compound  symmetry  system  theory  remark  result  experimental value
Heusler MgNi2Sn  -  -  r²SCAN  -  theoretical density 7.58 g/cm^3; formation energy with respect to competing phases 14 meV atom⁻¹; atomisation energy per atom 3.80 eV atom⁻¹; density of states at the Fermi level 0.48 per eV per atom  -
monoclinic Bi4Ge5O18Rh  Pm  -  r²SCAN  -  largest atom-resolved magnetic moment 1.32 μB; J_s 0.08 T  -
trigonal calcium copper lead phosphide (Ca3Cu2Pb2P4)  P-3m1  -  vdW-DF3-opt2  -  theoretical density 5.35 g/cm^3; formation energy with respect to competing phases 0 meV atom⁻¹; density of states at the Fermi level 0.09 per eV per atom  -
cubic titanium zinc nitride (Ti3Zn2N)  P4132  (111) surface plane  the study of adsorption in BEEF-vdW (on RPBE's structures)  -  standard deviation of the hydrogen adsorption energy over the BEEF-vdW ensemble 0.09 eV  -
hexagonal sodium tin phosphide (NaSnP)  P63mc  -  HSE06  -  calculated E_gap 1.07 eV  optical gap 0.95 eV (from a Tauc plot for an indirect gap, at an unstated temperature, by diffuse reflectance)
PrZn11  I41/amd  -  r²SCAN  -  formation energy -0.26 eV atom⁻¹  -
ZrPd  Cmcm  -  r²SCAN  -  cell volume per atom 19.0 A^3/atom  -
Pb2Pa2O7  Cmmm  -  a fit to the RPA's screening (on r2SCAN's bands)  -  inverse screening length 1.36 Å⁻¹  -
LiNbO3-type O3SnZn  R3c  temperature: 300, carriers: electrons, doping: 19  r2SCAN's bands with HSE06's correction to the gap (with spin-orbit coupling)  -  calculated band gap including spin-orbit coupling 3.19 eV  band gap 3.4 eV
orthorhombic AlNOZn  Pca21  -  a hybrid's calculation of manganese's light (HSE06 ΔSCF on r2SCAN+U's structure, scaled to measurement)  -  Mn²⁺ emission energy 2.259 eV  -
Hf5Al2C3  R-3m  -  PBEsol  -  theoretical density 10.53 g/cm^3; formation energy with respect to competing phases 3 meV atom⁻¹; density of states at the Fermi level 0.26 per eV per atom  -
hexagonal scandium chromium carbide (ScCrC2)  P63/mmc  (10-11) surface plane  r²SCAN  -  specific surface energy 2.23 J/m^2  -
(101) orthorhombic Ba2N8Si5 surface  Pmn21  -  r2SCAN+rVV10  may be polar  specific surface energy 2.18 J/m^2  -
Lu16Zr15SnO56  Cm  -  r²SCAN  -  cell volume per atom 15.8 A^3/atom  -
orthorhombic intermetallic Pd2Cu  Immm  -  r²SCAN  -  incompressibility 176 GPa  -
monoclinic lead nickel titanium oxide (Pb7NiTi8O24)  Pm  -  B3LYP  -  formation energy -2.52 eV atom⁻¹  -